Al5 Co1 Cu2 Ni2 [P4mm], point defect Mn_Cu (next to 8 Al, 5 Cu and 1 Ni), 1 out of 8; DFT (PBEsol); substitutional energy: -0.2 eV
Al1 Ba1 Ca2 [P2₁/m]; DFT (PBEsol); volume per atom: 38 Å^3/atom
Bi1 Ir2 Sb1 Se2 [P2₁]; TASK; strong optical absorption onset E_onset at 10 μm⁻¹: 1.835 eV; optical reflectivity at a wavelength of 589 nm: 48.48 %; index of refraction n for 589 nm light: 5.333; Im(ñ) at 589 nm: 1.138; index of refraction n for 193 nm light: 1.883; Im(ñ) at 193 nm: 2.364
hexagonal perovskite BaNiO₃, point defect Ti_Ni, 1 out of 6; DFT (PBEsol); substitutional energy: -6.6 eV
Se1 Ta2 [P4/nmm], point defect Au_Ta (14-fold site), 1 out of 16; DFT (r2SCAN) (remark: doubtful: it includes the strain energy of another functional's geometry); substitutional energy: 1.3 eV
BaPdZnAl [R3m], (11-20) surface, 10.9 Å film; r²SCAN+SOC; electron work function: 2.7 eV
Mo1 S3 Se1 Ta1 [P-3m1], point defect Ta_Mo⁰, 36-atom cell, chemical potentials of the pure elements; MACE-MPA-0 (machine-learned potential) (remark: doubtful: it includes the strain energy of another functional's geometry); E_f: -0.6 eV
Al2 Ga4 P3 Sb3 [P3m1], point defect In_Ga (site 4 of 4), 1 out of 12; DFT (r2SCAN); substitutional energy: -0.1 eV
P5 Y1 [P2₁/m], point defect Sr_Y, 1 out of 6; DFT (r2SCAN); cell length a: 4.984 Å; unit-cell edge length b: 9.471 Å; lattice parameter c: 5.408 Å; mean dopant–neighbour distance over the 8 closest atoms: 3.131 Å; per-atom volume change ΔV/V0: 1.400 %
B6 Co21 Sn2 [Fm-3m], point defect Mn_Co (12-fold site), 1 out of 21; PET-OMat-S (machine-learned potential); substitutional energy: -0.2 eV
V2AgO6 [P-1]; SevenNet-0 (machine-learned potential); lowest q = 0 optical phonon frequency ν_opt (minus sign if imaginary): 71.49 cm^-1
Au3Cu [Pm-3m]; DFT (PBEsol); volume per atom: 16 Å^3/atom; vs experimental value: volume 15.58 Å³/atom (diffraction)
Ag2 Cr2 S6 Sb1 [C2/m]; DFT (r2SCAN); cell length a: 6.294 Å; unit-cell edge length b: 10.87 Å; lattice parameter c: 7.590 Å
Br2 Li4 N1 Na1 [R-3m], point defect V_Na⁰, 32-atom simulation cell; DFT-LDA (remark: doubtful); net spin magnetisation per cell: 0.000 μ_B; largest local magnetic moment (spin contribution): 0.000 μ_B
Ga1 Si1 Sr1 [P-6m2], (11-20) surface, d_slab = 16.6 Å; DFT (r2SCAN); electron work function: 3.7 eV
Br1 O2 Sr1 Tl1 [P2₁/m], (001) surface, d_slab = 16.4 Å; WC (remark: doubtful: it includes the strain energy of another functional's geometry); surface energy γ: 0.5 J m-2